Computed values

[r2SCAN] tetragonal Ag2AlBSe4 (I-4, no. 82) (remark: doubtful): lattice thermal conductivity across the c axis at 300 K = 0.892 W/(m K)
[PBEsol] tetragonal HgCd3Te4 (I-42m, no. 121) (remark: doubtful): lattice thermal conductivity across the c axis at 300 K = 2.096 W/(m K)
[r2SCAN] trigonal Cd2SeS (P3m1, no. 156), 1:1 superlattice (remark: doubtful: two programs disagree under PBEsol): lattice thermal conductivity across the c axis at 300 K = 9.063 W/(m K)
[PBEsol] CdHgSe2 (P3m1), 4 + 4 superlattice: lattice thermal conductivity across the c axis at 300 K = 1.392 W/(m K)
[r2SCAN] anatase (titania) (remark: doubtful: two programs disagree under PBEsol): lattice thermal conductivity across the c axis at 300 K = 13.84 W/(m K), lattice thermal conductivity along the c axis at 300 K = 7.371 W/(m K); vs measured: TiO2 (I41/amd): thermal conductivity = 13.9 W/(m K) (film, 345 nm, in the basal plane, 295 K, beam-offset time-domain thermoreflectance), thermal conductivity = 4.3 W/(m K) (film, 345 nm, along c, 295 K, time-domain thermoreflectance)
[r2SCAN] rhombohedral NaLiAl2O4 (R-3m, no. 166), 1:1 superlattice: lattice thermal conductivity across the c axis at 300 K = 25.07 W/(m K), lattice thermal conductivity along the c axis at 300 K = 6.625 W/(m K)
[PBEsol] Sn3Si4Ge7 (R3m) (remark: doubtful): lattice thermal conductivity across the c axis at 300 K = 22.28 W/(m K)
[rVV10] trigonal selenium (remark: doubtful): lattice thermal conductivity across the c axis at 300 K = 1.520 W/(m K); vs measured: thermal conductivity = 1.31 W/(m K) (gray (trigonal), in the basal plane, 298 K)
[r2SCAN] Li2Be2PSb (P4mm) (remark: doubtful: two programs disagree under PBEsol): lattice thermal conductivity across the c axis at 300 K = 4.285 W/(m K)
[PBEsol] tetragonal Hg4S2SeTe (I-42m, no. 121) (remark: doubtful: two programs disagree under PBEsol): lattice thermal conductivity across the c axis at 300 K = 0.565 W/(m K)
[r2SCAN] trigonal Sc2AlN3 (P-3m1, no. 164), biaxially strained by +2.4% in the (0001) plane (remark: doubtful: two programs disagree under PBEsol): lattice thermal conductivity across the c axis at 300 K = 11.75 W/(m K)
[r2SCAN] tetragonal cadmium telluride (P4_2/mnm, no. 136) (remark: doubtful): lattice thermal conductivity across the c axis at 300 K = 1.692 W/(m K); vs measured: CdTe (zincblende, F-43m): thermal conductivity = 6 W/(m K)
[r2SCAN] HfZrN2O (I4mm) (remark: doubtful): lattice thermal conductivity across the c axis at 300 K = 28.61 W/(m K), lattice thermal conductivity along the c axis at 300 K = 13.24 W/(m K)
[PBEsol] tetragonal Y2VSbO8 (I-4m2, no. 119) (remark: doubtful): lattice thermal conductivity across the c axis at 300 K = 3.124 W/(m K), mean lattice thermal conductivity at 300 K with a single isotope of each element = 3.313 W/(m K)
[PBEsol] wurtzite cadmium selenide (remark: doubtful): lattice thermal conductivity across the c axis at 300 K = 7.533 W/(m K); vs measured: thermal conductivity = 6.2 W/(m K) (hexagonal, point group 6mm, single crystal, in the basal plane, 293 K)